Simulation summary

| compound | space group | case | experimental value | functional | mean atomic volume [Å3/atom] |
|---|---|---|---|---|---|
| GaBC | P-6m2 | - | - | PBE | 10.9 |
| hexagonal ZrGeC₂ | P6₃mc, hexagonal | under 6 GPa pressure | - | PBE | 13.9 |
| W3TiS4Se4 | P-6m2 | - | - | PBE+D3(BJ) | 18.8 |
| CaF2 | P42/mnm | - | CaF2 (Fm-3m): volume 13.59 Å³/atom (diffraction) | vdW-DF | 16.6 |
| tetragonal TlNa₂AgO₂ | I4mm, tetragonal | - | - | PBE | 18.6 |
| willemite-II Si3N4 | I-43d | at 12 GPa | Si3N4 (P63/m) at ambient pressure: volume 10.42 Å³/atom (diffraction) | WC | 9.3 |
| Ga4InN5 | R-3m | +0.5% biaxial strain in the (0001) plane | - | GFN1-xTB (tight binding) | 11.8 |
| rhombohedral ordered K₃Ta₀.₅Nb₀.₅Se₄ | R3, rhombohedral | - | - | PBE | 34.0 |
| wurtzite zinc oxide | - | -1.5% (112̄0) biaxial strain | unstrained ZnO (P63mc): volume 11.90 Å³/atom (293 K, diffraction) | PET-OMAD-S (machine-learned potential) | 11.7 |
| CdC6 | P6/mmm | at 6 GPa | - | GFN1-xTB (tight binding) | 13.6 |
| Mg2CdZnS4 | P3m1 | - | - | PET-OMAD-S+D3(BJ) (machine-learned potential) | 21.6 |
| monoclinic ordered MgSn₀.₅Si₀.₅N₂ | C2, monoclinic | - | - | PBE | 12.5 |
| monoclinic BiSbSeTe₂ | C2/m, monoclinic | -3% (100) biaxial strain | - | PET-MAD-S 1.6+D3(BJ) (machine-learned potential) | 31.1 |
| trigonal Sn₆C₅Ge | P3m1, trigonal | under 2 GPa pressure | - | PET-OMat-S (machine-learned potential) | 17.8 |
| Sr2ZrRuO6 | I4/m | +3% biaxial strain in the (001) plane | - | MACE-MPA-0 (machine-learned potential) | 14.0 |
| TiSi2O6 | C222 | - | - | PBE+U | 16.0 |
| Nb7V | P2/m | +2.4% uniaxial strain along [010] | - | PBEsol | 17.0 |
| Zn2AsI | P-6m2 | at 2 GPa | - | PBE | 22.3 |
| trigonal ordered MoSSe₀.₅Te₀.₅ | P3m1, trigonal | +1.2% (0001) biaxial strain | - | LDA | 19.6 |
| hexagonal ZrWO₂ | P6̄, hexagonal | under 8 GPa pressure | - | PBE | 11.7 |
| cubic Cs₂PdF₆ | Fm3̄m, cubic | - | volume 20.25 Å³/atom (diffraction) | r²SCAN | 20.2 |
| MnCoNi6 | Pmm2 | +1% uniaxial strain along [010] | - | MEAM (force field) | 11.2 |
| B2 CoAl | Pm-3m | +0.5% biaxial strain in the (110) plane | - | PET-MAD-S 1.6 (machine-learned potential) | 11.3 |
| trigonal ordered Cd₀.₅Hg₀.₅Te | P3m1, trigonal | - | - | Stillinger-Weber (force field) | 33.8 |